Calculated properties

compound	space group	case	expt.	theory	remark	magnetic moment [Bohr magnetons per atom]
orthorhombic chromium diantimonide(010) slab	Pnnm	6.9 Å slab	-	GGA-PBE	not the ground state	1.2
monoclinic BaO6SbSrV	Pm	-	-	GGA-PBE	-	0.1
ruthenium	-	thin film exposing the (001) face, ca. 10 Å thick, outermost ruthenium exchanged for cobalt	-	GGA-PBEsol	-	0.6
rhombohedral AlBi2O6Ru	R-3	-	-	GGA-PBE	-	0.1
cubic MnZn(110) slab	Pm-3m	10.4 Å slab	-	LDA (VWN)	-	1.5
MnVInB2	C2/m	-	-	revTPSS	-	0.2
monoclinic Br4CoNi	C2/m	-	-	rev-vdW-DF2	-	0.8
CoCu	C2/m	(100) surface, 16.2 Å film	-	AM05	-	0.8
O4RuTi	-	thin film exposing the (010) face, t_film ≈ 13 Å, surface ∥ parent {110}_tet	-	WC	-	0.1
Co2Fe3	-	thin film exposing the (0001) face, around 8 Å thick, {111} surface in the parent cubic setting	-	GGA-PBE	-	2.3
VO2(B)	C2/m	(100) surface, 5.7 Å film	-	GGA-PBE	-	0.3
AsMnS3	-	two-dimensional crystal	-	GGA-PBEsol	not the ground state	0.4
trigonal MgMnMo2N4(11-20) slab	P-3m1	4.3 Å slab	-	GGA-PBEsol	-	0.2
monoclinic Co2Fe2Mn(001) slab	C2/m	4.5 Å slab	-	GGA-PBE	-	2.3
O4Sr2V	-	thin film exposing the (001) face, thickness t ≈ 13 Å	-	HSE06	-	0.1
hexagonal CaEu	P-6m2	-	-	r²SCAN	-	4.1
CuRh2O4	Fd-3m	-	-	GGA-PBEsol	-	0.1
Co	Fm-3m	(111) surface, 4.0 Å film	-	LDA (VWN)	-	1.6
Fe2CoNi	Pmmm	(110) surface, 4.0 Å film	-	GGA-PBEsol	-	2.0
CuAu-I-type MnNi	-	-	-	GGA-PBE	-	2.2
monoclinic C2CoN2S2	C2/m	-	-	LDA	-	0.1
L12-ordered Fe3Pt	-	-	saturation moment per atom 2.15 μB	GGA-PBE	-	2.1
L10 NiFe	P4/mmm	(101) surface, 8.2 Å film	-	GGA-PBEsol	-	1.7
cubic manganese selenide(001) slab	Fm-3m	5.2 Å slab	-	GGA-PBE	not the ground state	2.3